Computed values

1T-HfTe2, at 1.5 GPa | HSE06+D3(BJ) | volume per atom 27.0 Å³ per atom
AuNO2F6 [P2/m, No. 10], at 1.5 GPa | r2SCAN+D3(BJ) (remark: without LO-TO splitting) | ω_max(Γ) 2447 1/cm
Cu2ZnTiS2Se2 [Fmm2, No. 42] | r2SCAN meta-GGA | volume per atom 20.3 Å³ per atom
Mn2SiSe4 [Cmmm, No. 65] | HISS (remark: doubtful) | theoretical electronic band gap 1.25 eV
Al4PAs3 [P-4m2, No. 115] | DFT (PBEsol) | C13 57.33 GPa | C33 112.1 GPa | C44 53.04 GPa | Poisson's ratio (Hill) 0.271 | H_V (empirical estimate) 6.176 GPa | longitudinal sound velocity v_l (polycrystalline) 6.202 km s⁻¹
In2CS [I-42d, No. 122] | HSE06 hybrid DFT | theoretical electronic band gap 1.47 eV
Ba2Cu2CoO2S2 [I4/mmm, No. 139] | HSE06 hybrid DFT | max. atomic spin moment m_s 2.430 μ_B; vs observed: ordered moment = 4.45 μB (for Co, powder neutron diffraction)
full-Heusler YPd2Sn, at 2.5 GPa | HSEsol | volume per atom 18.3 Å³ per atom; vs observed: YPd2Sn (Fm-3m) at ambient pressure: volume = 18.81 Å³/atom (diffraction)
MnRh2Al3 [P4/mmm, No. 123], ε_biax = +1.5% in the (001) plane, all other strains zero | PBEsol+SOC | density of electronic states g(E) within roughly 0.2 eV on either side of the Fermi level 0.371 states/eV per atom | max. atomic spin moment m_s 2.382 μ_B | highest atom-resolved orbital moment m_L in absolute value 0.036 μ_B
Mo4SnPN2 [P-6m2, No. 187] | MACE-MPA-0 (machine-learned potential) (remark: doubtful: it relaxed to a cell whose proportions differ from the given one's by over 8%) | bulk modulus 137 GPa
NbRh5 [Cmmm, No. 65], +1.2% biaxial strain parallel to (001) | PET-OMAD-S (machine-learned potential) | frequency of the lowest Γ-point optical mode (negative values denote imaginary frequencies) 133.8 1/cm
TiNb2Mo3 [Cmm2, No. 35] | vdW-DF2 | volume per atom 17.6 Å³ per atom